{"compound": "Pd2Pt3Ga", "space_group": "C2/m", "method": "r2SCAN", "mean atomic volume [A^3/atom]": 14.9}
{"compound": "K3BiS3", "space_group": "P2_13", "method": "r²SCAN+rVV10", "mean atomic volume [A^3/atom]": 29.4, "experiment": "volume = 30.13 Å³/atom (298 K, diffraction)"}
{"compound": "LaMgSi", "space_group": "P4/nmm", "method": "r2SCAN", "mean atomic volume [A^3/atom]": 24.4}
{"compound": "Sr8Mn8O21", "space_group": "Pmm2", "method": "r²SCAN+U", "mean atomic volume [A^3/atom]": 13.1}
{"compound": "Cs3S5", "space_group": "P1", "method": "r²SCAN+rVV10", "mean atomic volume [A^3/atom]": 33.9}
{"compound": "Mn4Cu3As4", "space_group": "I-42m", "method": "r2SCAN", "mean atomic volume [A^3/atom]": 15.8}
{"compound": "Cs2BaW2O8", "space_group": "R-3m", "method": "PBEsol", "mean atomic volume [A^3/atom]": 19.5}
{"compound": "ThP2", "space_group": "Fm-3m", "method": "r²SCAN+rVV10", "mean atomic volume [A^3/atom]": 25.0}
{"compound": "LuYO2Cl2", "space_group": "P4mm", "method": "r²SCAN+rVV10", "mean atomic volume [A^3/atom]": 16.2}
{"compound": "BiVO4", "space_group": "Pbcn", "method": "r²SCAN+rVV10", "mean atomic volume [A^3/atom]": 13.1, "experiment": "volume = 13.46 Å³/atom (diffraction)"}
{"compound": "Na3MoO4Cl", "space_group": "P4/nmm", "method": "r2SCAN", "mean atomic volume [A^3/atom]": 16.4, "experiment": "volume = 16.66 Å³/atom (296 K, diffraction)"}
{"compound": "La2MgCu2", "space_group": "P4/mbm", "method": "r2SCAN", "mean atomic volume [A^3/atom]": 24.7, "experiment": "volume = 24.86 Å³/atom (diffraction)"}